DFT results

Experiment gives unstrained BaTiSe3 (P31c) a band gap of 0.2 eV (lowest absorption edge in polarised infrared transmission). When BaTiSe3 [P3m1] (+4.5% shear strain between [0001] and [11-20]) is calculated with PBE0, the calculated smallest direct gap is 1.970 eV.

We ran hybrid DFT (HSE06) on Zn$_2$HfSiO$_6$ [R3] and found that its calculated smallest direct gap is 5.271 eV.

We ran hybrid DFT (HSE06) on YGaCO [R-3m] and found that its calculated smallest direct gap is 2.610 eV.

We ran hybrid DFT (HSE06) on antifluorite dimagnesium carbide (-1.5% biaxial strain in the (001) plane) and found that its calculated smallest direct gap is 2.556 eV, its m$_h$* (harmonic average over directions) is 0.638 m₀, its E$_{strained}$ − E$_{unstrained}$ is 5.824 meV/atom and its mean in-plane stress (negative in compression) is -4.870 GPa.